First-principles data

Compound	Symmetry	Case	experiment	Functional	Remark	Result
Si3C	Imm2	B substituting for Si (site 1 of 3), 1.85% B	-	r²SCAN+D3(BJ)-ATM	-	density of states within about 0.4 eV of the Fermi energy 0.096 states/eV per atom
TiWO5	Pmn21	(100) surface, 3.8 Å film	-	r2SCAN	-	VBM depth below vacuum 7.20 eV
NaH	Fm-3m	(110) surface, 5.1 Å film	-	revPBE+D3	-	VBM depth below vacuum 4.00 eV
(11-20)-oriented TaMoC<sub>2</sub> surface	P-6m2, No. 187	5.9 Å thick	-	PBEsol	-	calculated band gap E<sub>g</sub> 0.00 eV
TaW<sub>3</sub>Se<sub>8</sub>	P-6m2, No. 187	neutral W vacancy (V<sub>W</sub>) (site 1 of 2), 36-site supercell	-	PBE+D3(BJ)	-	average outward relaxation of the first-neighbor shell around the defect -0.011 angstrom; maximum host-atom displacement 0.045 angstrom
(11-20)-oriented InAl<sub>2</sub>P<sub>2</sub>As surface	P3m1, No. 156	10.0 Å thick	-	PBEsol+D3	-	calculated band gap E<sub>g</sub> 0.92 eV
ordered NaTa<sub>0.5</sub>Nb<sub>0.5</sub>S<sub>3</sub>	R3, No. 146	-	-	PET-OMat-S (machine-learned potential)	-	mean atomic volume 22.2 Å³ per atom
Al5P2As3	I-4m2	(100) surface, 7.9 Å film	-	PET-MAD-S 1.6 (machine-learned potential)	-	surface formation energy 0.89 J m-2
CoNiSi4	R-3m	(11-20) surface, 5.7 Å film	-	PBEsol	-	vacuum work function 4.94 eV
(110)-oriented K<sub>2</sub>Se<sub>3</sub> surface	Cmc2<sub>1</sub>, No. 36	17.9 Å thick	-	PBE	doubtful: it includes the strain energy of another functional's geometry	surface formation energy 0.11 J m-2
monoclinic AlGaO<sub>3</sub>	-	-	AlGaO3 (alloy, R-3c): band gap 6.45 eV (film, XPS energy-loss onset)	BLYP	-	calculated band gap E<sub>g</sub> 3.04 eV
Pd2IrNiSi8	P2/m	-	-	PBEsol	-	density of states within about 0.4 eV of the Fermi energy 0.247 states/eV per atom